Computed values

According to Boltzmann equation in the hybrid HSE06, Fe2SrOS2 (#59) (temperature: 300) has a mean width of the phonons, as a share of their frequency, at 300 K by the Boltzmann equation in HSE06 of 2.56 % and a share of the lattice thermal conductivity that is tunnelling between modes at 300 K by the Boltzmann equation in HSE06 of 5.61 %.
According to r2SCAN+rVV10, magnesium mercury zinc selenide (Mg2HgZnSe4) (#121) has a bulk modulus of 55 GPa.
According to r2SCAN, Cs2AgNbSe4 (Fddd) has a density of 4.49 g/cm³, an energy above competing phases of -25 meV/atom and a cohesive energy of 3.74 eV/atom.
At the r2SCAN level, GaMg2SbN4 (#7) (temperature: 300, grain: 20) shows a lattice thermal conductivity along c at 300 K by the Boltzmann equation in r2SCAN of 52.85 W/(m K).
At the r2SCAN+rVV10 level, CuZnAlTe3 (Cm) shows a volume of 27.4 Å³ per atom.
According to r2SCAN with the gap of HSE06, with independent particles, K3LaTe2O9 (P63/mmc) has a film's extinction coefficient k at 365 nm of 0.00 and a film's refractive index n at 365 nm of 1.82.
According to r2SCAN, RhPb4Sb3O13 (#160) has a net magnetic moment of 0.00 μB per atom.
According to HSE06, on the structure from r2SCAN+U, of the electrons alone, at long wavelengths, barium vanadium oxide (BaV4O9) (#13) has a birefringence of 0.299 and a refractive index of 2.150.
According to r2SCAN, intermetallic Sm5Ir2Tl (#140) (remark: 4f moments left out) has a largest atomic moment of 0.04 μB, a magnetisation of 0.04 T and a size of the spin polarisation at Fermi level of 7 %.
At the r2SCAN level, Co6Si2B (P-62m) shows a shear modulus of 100 GPa and a Young's modulus of 263 GPa.
According to r2SCAN+rVV10, the (12-32) face of indium tin bromide (InSnBr3) (#161) has a surface energy of 0.17 J/m².
According to r2SCAN, barium tantalum oxide (Ba2TaO4) (#139) has a formation energy of -3.05 eV per atom.
According to Boltzmann equation in r2SCAN, with Sn's mass set to 72.6, intermetallic RuSn (#198) (temperature: 300, grain: 50, mass of: Sn, mass: 72.6) has a mean lattice thermal conductivity in grains of 50 nm at 300 K by the Boltzmann equation in r2SCAN, with one element's mass changed of 3.37 W/(m K).
According to r2SCAN+rVV10, bismuth gallium telluride (BiGa2Te4) (#126) has a shear modulus of 17 GPa and a Young's modulus of 41 GPa.
At the r2SCAN level, the (331) surface of Hg4Te3S (P-43m) shows a surface energy of 0.20 J/m².
At the HSE06 level, Ga4GeSb2Te (I-4) shows a calculated least direct gap of 0.99 eV.
At the r2SCAN level, rock-salt TiN (Fm-3m) shows a volume of 9.5 Å³ per atom. In the lab, it shows a volume of 9.49 Å³/atom (diffraction).
At the r2SCAN+rVV10 level, the (20-1) face of silver copper zirconium telluride (AgCuZrTe3) (#12) shows an ionization potential of 5.00 eV.
At the r2SCAN level, HgGaSbTe (R3m) shows a net magnetic moment of 0.00 μB per atom.
According to r2SCAN, the (0001) surface of Zr6Tc5Au (P-3m1) has a surface energy of 1.85 J/m².
At the r2SCAN level, chalcopyrite CuGaTe2 (I-42d) (temperature: 600, carriers: electrons, doping: 19) shows a share of polar phonons in the pure crystal's scattering of electrons at 600 K of 76 %, a rate at which polar phonons scatter electrons in the pure crystal at 600 K of 22.3 per ps, a conductivity with 10¹⁹ electrons per cm³ at 600 K by AMSET of 250 S/cm, an electrons' deformation potential of 7.0 eV and an electronic permittivity, as AMSET was given it of 11.5.
According to r2SCAN, the (110) face of strontium oxide (SrO2) (#71) has an ionization potential of 4.15 eV.
At the r2SCAN level, Ca (Im-3m) shows a formation energy of 0.02 eV per atom.
According to r2SCAN, intermetallic Ni3Cu4Zn (#12) has a calculated band gap of 0.00 eV.